Calculated properties

Q: What does PBE give for AsCuSe₂ [#115]?
A: The DOS within ~0.2 eV of EF is 0.361 states/eV per atom and the average Fermi velocity is 3.947 10⁵ m/s.

Q: What does PBEsol give for tetragonal tin(II) fluoride?
A: The computed minimum direct energy gap is 3.675 eV.

Task: estimate the PBE result for CdGa2O4 [R3m].
Answer: computed band-gap energy 1.51 eV
Experimentally, CdGa2O4 (Fd-3m) has a band gap of 3.5 eV (powder, diffuse reflectance).

Q: What does optB88-vdW give for InGaS2 [P-6m2] (+3% biaxial strain in the (0001) plane)?
A: The volume per atom is 25.7 Å³/atom.

Q: What does PBE give for ordered Si₀.₅Ge₀.₅C₇ [#44] (+0.75% (100) biaxial strain)?
A: The first-shell Si bond distance (max.) is 1.811 angstrom and the ε⊥ (normal to the (100) plane) is -0.200 %.

Task: estimate the PBEsol result for Y2AlN3 [R3].
Answer: volume per atom 14.8 Å³/atom

Task: estimate the LDA (VWN) result for orthorhombic CoMnSi.
Answer: net magnetization 1.07 μ_B/atom

Q: What does HSE03 give for ordered GaP₀.₂As₀.₈ [#160]?
A: The computed minimum direct energy gap is 1.405 eV.
Experimentally, GaP0.2As0.8 (alloy, F-43m) has a band gap of 1.62 eV (300 K).

Q: What does MACE-MPA-0 (machine-learned potential) give for HNaO₄Te [#14]?
A: The Hill shear modulus is 11.66 GPa, the Hill Young's modulus EH is 29.22 GPa, the Hill-averaged Poisson ratio is 0.253, the polycrystalline longitudinal sound velocity is 3.223 km s⁻¹, the aggregate shear-wave velocity VS is 1.854 km s⁻¹ and the Debye temperature (elastic) is 248.1 K.

Task: estimate the MACE-MPA-0 (machine-learned potential) result for Hf₂KO₆Y [#123].
Answer: ΔHf -3.33 eV/atom

Q: What does PBEsol give for a 2D sheet of lead(II) selenide?
A: The hole effective mass mh* harmonically averaged over directions is 0.115 mₑ.

Task: estimate the PBEsol result for B₄ReTc [#12] (+0.75% (001) biaxial strain).
Answer: first-shell Re bond distance (max.) 2.261 angstrom and ε⊥ (normal to the (001) plane) -0.361 %

Task: estimate the PET-OMat-S (machine-learned potential) result for Ti4Hf2C5 [R-3m].
Answer: volume per atom 12.7 Å³/atom

Task: estimate the HSEsol result for Sr2ZrSnO6 [Fm-3m].
Answer: computed minimum direct energy gap 5.814 eV

Task: estimate the SevenNet-0 (machine-learned potential) result for GaBNSb [R3m].
Answer: Hill shear modulus 15.82 GPa, Hill Young's modulus EH 42.73 GPa, C11 81.08 GPa, C12 53.31 GPa, C13 22.53 GPa and C33 75.68 GPa

Q: What does MACE-MPA-0 (machine-learned potential) give for MoN₂Ru [#164]?
A: The lowest optical phonon frequency at Γ (imaginary shown as negative) is -183.6 cm-1.